Calculated properties

| Crystal | Symmetry | System | Method | Remark | Result | experiment |
|---|---|---|---|---|---|---|
| Pb2ZrTiO6 | P4/mmm | started as P4/mmm | AM05 | doubtful | electron effective mass m* 0.27 m₀ | - |
| Pt<sub>2</sub>FeCuF<sub>12</sub> | P-1 | -2.25% uniaxial deformation along [100], cell otherwise fixed | MACE-MPA-0 (machine-learned potential) | - | E<sub>strain</sub> 1.135 meV atom⁻¹; uniaxial stress (tension positive) -1.140 GPa | - |
| Hf<sub>3</sub>Sr<sub>2</sub>BaO<sub>9</sub> | P-3m1 | - | MACE-MPA-0 (machine-learned potential) | - | single-crystal elastic constant C44 105.5 GPa; Poisson's ratio (Voigt–Reuss–Hill average) 0.251; polycrystalline P-wave velocity 6.183 km s⁻¹; transverse elastic wave velocity in the polycrystal 3.566 km s⁻¹; Debye temperature (elastic) 484.2 K | - |
| TaLaO<sub>4</sub> | P-4m2 | - | DFT (PBE) | - | softest optical mode frequency at q = 0 (negative if unstable) -217.1 cm⁻¹ | - |
| Co<sub>3</sub>SrO<sub>4</sub> | Pm-3m | - | DFT (PBE) | - | bulk modulus 139 GPa | - |
| SnHfSi<sub>2</sub>O<sub>8</sub> | P2 | (010)-plane biaxial strain: +2% | DFT (PBE) | doubtful | reciprocal of the direction-averaged inverse hole effective mass 3.369 m₀ | - |
| WReS<sub>2</sub>Se<sub>2</sub> | P-6m2 | - | r2SCAN+rVV10 | - | DOS at E<sub>F</sub> 0.424 states/eV per atom | - |
| Al<sub>5</sub>As<sub>2</sub>Sb<sub>3</sub> | I-4m2 | (001)-plane biaxial strain: +1% | PBE+D3(BJ) | - | cell volume per atom 26.8 A^3/atom | - |
| NbNO | I41md | +1.5% biaxial strain in the (001) plane | PET-MAD-S 1.6 (machine-learned potential) | - | cell volume per atom 13.2 A^3/atom | unstrained NbNO (P21/c): volume = 10.65 Å³/atom (diffraction) |
| WMoTe2S2 | - | sheet, +4.8% biaxial strain in its plane | PBE+SOC | - | near-Fermi-level density of states (DOS, window half-width ≈ 0.2 eV) 0.326 states/eV per atom | - |
| Ag8Cu7Al | P3m1 | +0.75% uniaxial strain along [11-20] | DFT (PBE) | - | E<sub>strain</sub> 0.123 meV atom⁻¹; uniaxial stress (tension positive) 0.524 GPa | - |
| MnP-type PdGe | Pnma | - | LAK | doubtful: it includes the strain energy of another functional's geometry | heat of formation -0.26 eV/atom | - |
| HfSiC<sub>2</sub> | P3m1 | - | PET-MAD-S 1.6 (machine-learned potential) | without LO-TO splitting | ω<sub>max</sub>(Γ) 911 cm⁻¹ | - |
| VTiO<sub>3</sub> | R3c | - | DFT (PBE) | - | maximum local spin moment 1.810 μB | - |
| Ti<sub>2</sub>SnPb<sub>3</sub>O<sub>9</sub> | P4/mmm | - | DFT (PBE) | - | heat of formation -1.94 eV/atom | - |
| cubic perovskite PbRbI<sub>3</sub> | - | - | WC | - | theoretical direct band gap 1.167 eV | - |